Formula, Symmetry, System, Functional, Remark, Result, lab value
CsCl-type MgPd, Pm-3m, +1% uniaxial strain along [001], r2SCAN, doubtful, average band velocity magnitude at EF 6.412 10⁵ m/s, -
NiPtCoFe, Pmm2, +0.8% uniaxial strain along [010], PET-OMat-S (machine-learned potential), -, average volume per atom 12 Å³/atom, -
Ni2YSi2, I4/mmm, -, PET-OMat-S (machine-learned potential), -, average volume per atom 15 Å³/atom, volume = 14.97 Å³/atom (diffraction)
Ba2Mn2Sb2O, P63/mmc, -, PBEsol, -, net spin moment 1.4 μB/atom, -
ZnHgSSe, R3m, -, PBE, -, compression modulus 53 GPa, -
CsCl-type RhMg, Pm-3m, -, PBEsol, -, crystal density 7.209 g/cm3; average nearest-neighbor distance 2.670 Å; a 3.083 Å; avg. NN distance at the Mg site (8 neighbors) 2.670 Å, a = 3.099 Å (X-ray powder diffraction)
ordered InP0.8As0.2, I-4m2, -, WC, -, calculated band gap Eg 0.4 eV, -
NiFeMn2, P4/mmm, -, MACE-MPA-0 (machine-learned potential), -, average volume per atom 12 Å³/atom, -
Ti2ZrNbO8, Pmm2, -, PBEsol, -, crystal density 5.530 g/cm3; average nearest-neighbor distance 1.969 Å; a 3.459 Å; cell length b 3.477 Å; c lattice constant 10.18 Å; avg. NN distance at the Nb site (4 neighbors) 1.967 Å, -
MnSb2F12, -, "two-dimensional crystal, +1.5% uniaxial strain in its plane, at right angles to a shortest lattice vector", HSE03, -, electron affinity (EA) 5.5 eV, -
Al2Ga3InP6, Cm, +1.6% biaxial strain in the (100) plane, PBE, -, electron band mass 0.13 m_0, -
AgBiOCl2, Cmcm, -, rev-vdW-DF2, -, crystal density 6.370 g/cm3; average nearest-neighbor distance 2.476 Å; a 3.639 Å; cell length b 13.35 Å; c lattice constant 8.665 Å; avg. NN distance at the O site (4 neighbors) 2.380 Å, -
CrCaCl5, C2/c, -, PBEsol, -, average volume per atom 24 Å³/atom, -
cubic VN, -, -, PBEsol, -, "elastic tensor component C44 129.4 GPa; isotropic Poisson ratio (VRH) 0.286; speed of sound (longitudinal, polycrystalline) 9.504 km s⁻¹; speed of sound (shear waves, polycrystal) 5.205 km s⁻¹; Debye temperature from elastic wave velocities 845.9 K", "Debye temperature = 420 K (calorimetric); VN (Fm-3m): C44 = 133 GPa (film, line-focus acoustic microscopy), Poisson's ratio = 0.256 (film, VRH average of measured elastic constants)"
AlBN2, P-6m2, -, PBE+D3(BJ), -, calculated band gap Eg 2.3 eV, -
CrW3N4, C2/m, at 10 GPa, r2SCAN, -, average volume per atom 9 Å³/atom, -
VAg4O4, I-4, -, PBE, doubtful, N(E) within ~0.2 eV of EF 0.208 states/eV per atom, -
AlGaSc2O6, R3, -, PBE, doubtful: it includes the strain energy of another functional's geometry, ΔHf -3.0 eV atom⁻¹, -
GeSb2S2Te2, -, "sheet, +0.8% biaxial strain in its plane", LDA, doubtful, ionization potential 6.5 eV, -
SnSiO4, Cmmm, -, PW91, -, mh* (harmonic average over directions) 1.409 m_0, -
Hf3Zr3N4O6, Cm, +2.25% shear strain between [001] and [100], MACE-MPA-0 (machine-learned potential), -, strain energy 1.686 meV atom⁻¹; shearing stress (τ) 1.660 GPa, -
SiGeN2O, P21, +1% biaxial strain in the (100) plane, PBE, -, electron band mass 0.42 m_0, -
InAgCl4, C2/m, -0.75% biaxial strain in the (100) plane, PBE+D3(BJ), -, maximum first-shell bond length around indium 2.602 Å; (100) out-of-plane strain 0.601 %, -
ordered Sn0.5Ge0.5N, I-42d, at 3 GPa, PET-OMat-S (machine-learned potential), -, average volume per atom 14 Å³/atom, -